When SrSnMoO6 (P312) is calculated with DFT-PBE, the calculated largest gap near EF is 2.039 eV and the calculated gap between the highest occupied and lowest unoccupied levels is 2.039 eV. When a neutral Mg-on-Cd antisite (site 2 of 3) in MgCd3ZnTe5 (Cm) (30-atom cell) is calculated with HSE06@PBE, the calculated largest gap near EF is 2.034 eV and the calculated gap between the highest occupied and lowest unoccupied levels is 2.034 eV. When In substituting for Ge in GeSi11 (P3m1) (1 in 4) is calculated with B3LYP, the calculated largest gap near EF is 0.446 eV and the calculated gap between the highest occupied and lowest unoccupied levels is 0.000 eV. We ran DFT-PBEsol on the V_O[0] defect (site 4 of 5) in K2TaNbO6 (Amm2) (simulation box of 30 atoms) and found that its calculated largest gap near EF is 2.057 eV and its calculated gap between the highest occupied and lowest unoccupied levels is 0.000 eV. Measurements on undoped KTa0.5Nb0.5O3 (alloy) find a band gap of 3.6 eV. When the V_Se[0] defect in NaGaSe2 (I4/mcm) (simulation box of 32 atoms) is calculated with rSCAN, the calculated largest gap near EF is 1.599 eV and the calculated gap between the highest occupied and lowest unoccupied levels is 1.599 eV. When the Se_P defect (site 2 of 4) in Al6P4AsSb (Cm) (1 out of 12) is calculated with DFT-PBEsol, the calculated largest gap near EF is 0.923 eV and the calculated gap between the highest occupied and lowest unoccupied levels is 0.000 eV. We ran DFT-PBE on CoF2 (P42/mnm) and found that its calculated largest gap near EF is 0.626 eV and its calculated gap between the highest occupied and lowest unoccupied levels is 0.569 eV. We ran PBEsol+D3(BJ) on the S_Ga[0] defect (site 3 of 4) in Ga4TeSe2S (P3m1) (simulation box of 32 atoms) and found that its calculated largest gap near EF is 0.455 eV and its calculated gap between the highest occupied and lowest unoccupied levels is 0.000 eV. When alpha-quartz GeO2 (P3221) is calculated with mBJ, the calculated largest gap near EF is 5.440 eV and the calculated gap between the highest occupied and lowest unoccupied levels is 5.440 eV. In experiments on it, the band gap is 6.6 eV (hexagonal, quartz type). We ran r²SCAN0 on Y2ScAlN4 (R-3m) and found that its calculated largest gap near EF is 2.255 eV and its calculated gap between the highest occupied and lowest unoccupied levels is 2.255 eV. When Bi substituting for Te in rock-salt PbTe (Fm-3m) (1 in 16) is calculated with DFT-r2SCAN, the calculated largest gap near EF is 0.826 eV and the calculated gap between the highest occupied and lowest unoccupied levels is 0.000 eV. In the lab, undoped PbTe (rock salt, Fm-3m) shows a band gap of 0.32 eV (300 K, earlier experiment). We ran DFT-r2SCAN on La3AgSiS7 (P63) and found that its calculated largest gap near EF is 2.264 eV and its calculated gap between the highest occupied and lowest unoccupied levels is 2.264 eV. When the V_N[0] defect (3-fold site) in LiGe2N3 (Cmc21) (simulation box of 36 atoms) is calculated with DFT-HSE06, the calculated largest gap near EF is 1.357 eV, the calculated gap between the highest occupied and lowest unoccupied levels is 1.074 eV, the net μ_spin per cell is 1 μB and the largest local spin magnetic moment μ_spin is 0.116 μB. In experiments on undoped LiGe2N3 (Cmc21), the band gap is 3.9 eV (powder, diffuse reflectance). When the B_Al[0] defect (site 2 of 2) in AlBN2 (P3m1) (-2% biaxial epitaxial strain on (0001) (ordered-phase indexing), 32-atom simulation cell) is calculated with HSE06@PBE, the calculated largest gap near EF is 4.921 eV and the calculated gap between the highest occupied and lowest unoccupied levels is 4.921 eV. When the C_P defect (site 2 of 4) in GaAl3P4 (Cc) (dopant: C, 6.25%) is calculated with DFT-r2SCAN, the calculated largest gap near EF is 1.737 eV and the calculated gap between the highest occupied and lowest unoccupied levels is 0.000 eV. We ran DFT-HSE06 on the V_O[0] defect (site 6 of 10) in Ta3SbO10 (Pm) (simulation box of 28 atoms) and found that its calculated largest gap near EF is 3.231 eV and its calculated gap between the highest occupied and lowest unoccupied levels is 3.231 eV.